{"compound": "monoclinic IrLi2O3", "space_group": "C2/m, #12", "system": "+3% [001] uniaxial strain, lateral dimensions fixed", "method": "vdW-DF-cx", "maximum atom-resolved spin moment [μB]": 0.549, "strain-induced change in total energy [meV atom⁻¹]": 2.329, "σ (uniaxial, tension positive) [GPa]": 1.915, "experiment": "IrLi2O3 (Fddd): ordered moment = 0.47 μB (for Ir, for a moment that rotates on an ellipse, at 5.6 K, by neutron diffraction, on a powder)"}
{"compound": "monoclinic LuLaF6", "space_group": "P2/m, #10", "system": "uniaxially strained by +0.8% along [010]", "method": "PBE", "longest center-to-vertex distance in the La coordination polyhedron [Å]": 2.474, "average transverse strain [%]": -0.165}
{"compound": "orthorhombic Al4Cu3Ni", "space_group": "Pmmm, #47", "system": "uniaxially strained by +1.2% along [100]", "method": "PET-OMat-S (machine-learned potential)", "volume per atom [Å3/atom]": 12.9}
{"compound": "InAlO3", "space_group": "R32", "system": "-2.25% biaxial strain in the (11-20) plane", "method": "MACE-MPA-0 (machine-learned potential)", "volume per atom [Å3/atom]": 10.6}
{"compound": "orthorhombic MoVGeSi3", "space_group": "Amm2, #38", "method": "PBEsol", "ΔHf [eV/atom]": -0.45}
{"compound": "rhombohedral GeS", "space_group": "R3m, #160", "system": "uniaxially strained by +2% along [0001]", "method": "PBE", "strain-induced change in total energy [meV atom⁻¹]": 0.612, "σ (uniaxial, tension positive) [GPa]": 0.507}
{"compound": "rutile (TiO2)", "system": "ε_biax = -1.5% in the (100) plane", "method": "LDA", "volume per atom [Å3/atom]": 10.0, "experiment": "unstrained TiO2 (P42/mnm): volume = 10.39 Å³/atom (diffraction)"}
{"compound": "hexagonal RePBr", "space_group": "P-6m2, #187", "method": "optB88-vdW", "density of electronic states g(E) within roughly 0.2 eV on either side of the Fermi level [states/eV per atom]": 0.890}
{"compound": "InBiSe3", "system": "2D slab", "method": "LDA", "remark": "doubtful", "E_vac − E_CBM [eV]": 4.75}
{"compound": "Al6Se5S", "system": "2D slab", "method": "PBE", "theoretical lowest direct band-gap energy E_dir [eV]": 2.020}
{"compound": "cubic NbZrSrBaO6", "space_group": "F-43m, #216", "system": "ε_biax = +1.6% in the (110) plane", "method": "PET-OMat-S (machine-learned potential)", "strain-induced change in total energy [meV atom⁻¹]": 5.915, "average in-plane stress (tensile positive) [GPa]": 4.043}
{"compound": "tetragonal Zr2BaSrO6", "space_group": "P4/mmm, #123", "method": "r2SCAN", "volume per atom [Å3/atom]": 14.6}